When EuIn2Si2 (space group P4mm) is calculated with GGA-PBEsol, the volume is 27.3 Å³/atom.

When orthorhombic InSbSeTe (space group No. 46) is calculated with GGA-PBEsol, the N(E) within ~0.2 eV of EF is 0.376 states/eV per atom.

When cubic Ti (space group No. 229) is calculated with vdW-DF-cx, the N(E) within ~0.2 eV of EF is 2.189 states/eV per atom, the average Fermi velocity is 3.084 10⁵ m/s, the elastic stiffness c11 is 106.8 GPa, the elastic stiffness c12 is 122.1 GPa and the elastic stiffness c44 is 44.94 GPa.

As measured, AlO4P (P3221) has an electronic permittivity of 2.35 (along c, optical value quoted from Weber's handbook). As measured, AlO4P (berlinite, hexagonal, P3121) has a refractive index of 1.529 (at 589 nm). When tetragonal AlO4P (space group No. 82) is calculated with GGA-PBEsol, the minimum optical phonon frequency ω_min at the Γ point (imaginary modes negative) is 112.8 1/cm, the mean electronic dielectric constant ε∞ is 2.153, the mean long-wavelength refractive index is 1.467 and the ne − no is 0.003.

When rorisite (CaClF) ((100) plane strained biaxially by +3.6%, remaining dimensions unchanged) is calculated with r²SCAN, the energy relative to the unstrained structure is 14.66 meV/atom and the ⟨σ∥⟩ (tension positive) is 3.774 GPa.

When tetragonal LuNbO6Pb2 (space group No. 123) is calculated with revPBE (remark: doubtful), the electron band mass is 0.47 m0.

In the lab, unstrained SiO2 (P3221) shows a volume of 12.55 Å³/atom (diffraction). We ran non-SCC DFTB (tight binding) on α-quartz SiO2 (space group P3221) (+1% biaxial strain in the (0001) plane) and found that its volume is 12.5 Å³/atom.

We ran PET-OMat-S (machine-learned potential) on orthorhombic ordered PbS0.75Se0.25 (space group No. 65) (ε_biax = +1.5% in the (001) plane) and found that its volume is 28.3 Å³/atom.

We ran LDA on a nanosheet of NbSeTe and found that its N(E) within ~0.2 eV of EF is 1.023 states/eV per atom.

We ran Stillinger-Weber (force field) on monoclinic ordered ZnTe0.75S0.25 (space group No. 8) (under uniaxial strain of +3% in the [010] direction) and found that its volume is 26.4 Å³/atom.

We ran GGA-PBEsol on tetragonal InO4V (space group No. 88) (under uniaxial strain of -1.5% in the [110] direction) and found that its energy relative to the unstrained structure is 0.786 meV/atom and its uniaxial stress σ (positive in tension) is -1.447 GPa.

We ran GGA-PBE on tetragonal Ge2IrNiPd2 (space group No. 115) (under uniaxial strain of -1.6% in the [001] direction) and found that its volume is 14.8 Å³/atom.

When HgTe (F-43m) is measured, the Debye temperature is 141 K (from elastic constants, from ultrasonic elastic constants). We ran PET-MAD-S 1.6 (machine-learned potential) on cubic HgTe (space group No. 216) and found that its Debye characteristic temperature from elastic data is 110.1 K.

When SrCaPb2O6 (space group P4/mmm) is calculated with TPSS, the computed bandgap energy is 0.00 eV.

Experimentally, CoMnSi (Pnma) has a volume of 12.34 Å³/atom (diffraction). We ran GGA-PBEsol on hexagonal CoMnSi (space group No. 194) and found that its volume is 11.0 Å³/atom.

We ran PET-MAD-S 1.6 (machine-learned potential) on orthorhombic HgMg3STe3 (space group No. 25) (under uniaxial strain of +1% in the [100] direction) and found that its volume is 31.5 Å³/atom.